DFT results

Within r2SCAN meta-GGA, the (210) surface of Zn2Sn2As3P (C2) is found to have a specific surface energy of 0.74 J m-2. CdFe4NiO8 (11-20) (R3m) was studied in r2SCAN+U, where its specific surface energy equals 1.30 J m-2. Cu3Ni7 (R-3m) was studied in r2SCAN meta-GGA, where its compression modulus equals 199 GPa. Within r2SCAN meta-GGA, cubic double perovskite Ba2O6ReZn is found to have a calculated minimum direct band gap of 0.18 eV. Within r2SCAN+rVV10, Ag2GeTe3 (Imm2) is found to have a mean atomic volume of 30.8 A^3/atom. Br7Re3Se7 (P31c) was studied in r2SCAN+rVV10, where its formation energy from the elements equals -0.36 eV atom⁻¹. InNiSc (P-62m) was studied in r2SCAN meta-GGA, where its compression modulus equals 106 GPa. Bi17CrO36Y6 (1 0 0) (P1) was studied in r2SCAN meta-GGA (remark: may be polar), where its specific surface energy equals 0.48 J m-2. Within r2SCAN meta-GGA, the (110) surface of Gd3CuO6 (Cmc21) is found to have a specific surface energy of 1.12 J m-2. Within r2SCAN meta-GGA, O32Ti7Zn16Zr (0 2 1) (C2/m) is found to have a specific surface energy of 1.07 J m-2. Within r2SCANh, Ga2SiTe (I-42d) is found to have a magnetic moment of 0.00 Bohr magnetons per atom. Within the study of doping limits (r2SCAN, against HSE06's band edges), BCa3N3 (P4/mmm) is found to have an EC − EF at the n-type doping limit of -0.76 eV and an EF − EV at the p-type doping limit of -0.01 eV. Within r2SCAN meta-GGA, RuSi31 (Cm) is found to have a ρ_calc of 2.51 g/cm³, an energy relative to the most stable decomposition products of 99 meV atom⁻¹ and a cohesion energy of 4.67 eV atom⁻¹. Within r2SCANh, Ag8Hf3O32P8Zr (P-1) is found to have a formation energy from the elements of -2.29 eV atom⁻¹. Ho2PSe (0 0 1) (Pmmn) was studied in r2SCAN meta-GGA, where its specific surface energy equals 0.95 J m-2. Within r2SCANh, CdMg3Te4 (P-43m) is found to have a formation energy from the elements of -0.98 eV atom⁻¹. BiC16Nb8Ta7 (0 3 1) (P-1) was studied in r2SCAN meta-GGA, where its specific surface energy equals 1.34 J m-2. Chlorine in an interstitial position in CdTe4Zn3 (P-43m) was studied in r2SCAN+rVV10 (remark: with the framework broken), where its interstitial chlorine binding energy equals -0.63 eV. CoFe9Mn3 (1 -1 2) (P1) was studied in r2SCAN meta-GGA, where its specific surface energy equals 2.20 J m-2. Within r2SCAN+rVV10, NiSnY (Pnma) is found to have a compression modulus of 101 GPa. AgBaLaSe3 (1 3 0) (Cmcm) was studied in r2SCAN+rVV10, where its specific surface energy equals 0.58 J m-2. LaC (I4/mmm) was studied in r2SCAN meta-GGA, where its mean atomic volume equals 20.5 A^3/atom. Al2GeSe (1 1 0) (I-42d) was studied in r2SCAN meta-GGA, where its specific surface energy equals 0.73 J m-2. Within r2SCAN meta-GGA, LiO5Sc4 (0 0 1) (I4/m) (remark: on (001), nearest to Sc) is found to have a r²SCAN barrier height Eb for dissociative chemisorption of gaseous H2 of 0.03 eV. Be2Se3Zn (1 0 1) (Cc) was studied in r2SCAN meta-GGA, where its specific surface energy equals 0.49 J m-2. Within the study of a defect (r2SCAN+rVV10, against HSE06's band edges), silver in an interstitial position in Cs2In2Sb3 (P2_1/c) is found to have a defect formation energy for a midgap Fermi level, minimized over the allowed atomic chemical potentials of 0.77 eV and an interstitial formation energy at mid-gap (elemental reference) of 0.77 eV. Within DD-r2SCANH with spin-orbit coupling, Cd2MgS3 (Cmc2_1) is found to have a calculated Eg of 3.65 eV. Within r2SCAN meta-GGA, Ca3Mg (P4/mmm) is found to have a ρ_calc of 1.61 g/cm³, an energy relative to the most stable decomposition products of 15 meV atom⁻¹, a cohesion energy of 2.02 eV atom⁻¹ and a total DOS at the Fermi energy of 1.02 per eV per atom. Within HSE06 hybrid DFT, CaZn2N2 (P-3m1) is found to have a calculated minimum direct band gap of 1.87 eV, a ρ_calc of 5.36 g/cm³ and an energy relative to the most stable decomposition products of -51 meV atom⁻¹. Measurements on it find a band gap of 1.98 eV (trigonal, isostructural to CaMg2N2, ceramic, 10 K, photoluminescence). Within r2SCAN meta-GGA, BaInO6SbSr (F-43m) is found to have a formation energy from the elements of -2.39 eV atom⁻¹. Hf15OsGe16 (Cm) was studied in r2SCAN meta-GGA, where its magnetic moment equals 0.00 Bohr magnetons per atom. Within r2SCAN+rVV10, Hg2S4Si (1 0 1) (I-4) (remark: perhaps lowered by a distortion) is found to have a specific surface energy of 0.55 J m-2.